Calculated properties

PBEsol run on Zr2AgCu3 (space group P3m1, no. 156) finished: V/N = 15.9 Å³ per atom
PBEsol run on Tl2SnPbI6 (space group P4/m, no. 83) finished: E_form = -0.68 eV per atom
PBE run on Cu3SbSe4 (space group R3m, no. 160), under an applied pressure of 3 GPa finished: electronic density of states near the Fermi level (within about 0.2 eV) = 0.556 states/eV per atom
PET-OMat-S (machine-learned potential) run on PtCoOSe (space group R3m, no. 160), under biaxial strain of +1.6% in the (0001) plane finished: elastic strain energy = 3.952 meV atom⁻¹, mean in-plane stress σ_∥ (positive = tensile) = 2.678 GPa
PET-OMat-S (machine-learned potential) run on CuNiSe2 (space group P3m1) finished: Hill shear modulus = 19.19 GPa, VRH Young's modulus = 53.16 GPa, elastic stiffness constant C11 = 108.8 GPa, elastic stiffness constant C12 = 80.75 GPa, elastic stiffness constant C13 = 50.81 GPa, elastic stiffness constant C33 = 116.3 GPa
PBE+U run on BaNiAlF7 (space group C2/c, no. 15) finished: largest on-site spin moment = 1.840 μB
MACE-MPA-0 (machine-learned potential) run on W6RhPt (space group P4/mmm, no. 123), under biaxial strain of -1% in the (001) plane finished: elastic strain energy = 2.648 meV atom⁻¹, mean in-plane stress σ_∥ (positive = tensile) = -2.800 GPa
optB86b-vdW run on MnFeCo6 (space group P4/mmm) finished: electronic density of states near the Fermi level (within about 0.2 eV) = 1.654 states/eV per atom, spin polarization near E_F = 3.08 %, largest on-site spin moment = 2.414 μB
PBEsol run on Li4Ag2ZnGa (space group R3m, no. 160) finished: electronic density of states near the Fermi level (within about 0.2 eV) = 0.312 states/eV per atom
LDA run on wurtzite BP, under an applied pressure of 5 GPa finished: V/N = 11.0 Å³ per atom [observed: BP (F-43m) at ambient pressure: volume = 11.68 Å³/atom (diffraction)]
r2SCAN run on KMnZr2F11 (space group P-1, no. 2) finished: largest on-site spin moment = 4.650 μB
PBE run on Y2ScBiO6 (space group R3, no. 146) finished: conduction-band effective mass = 3.00 mₑ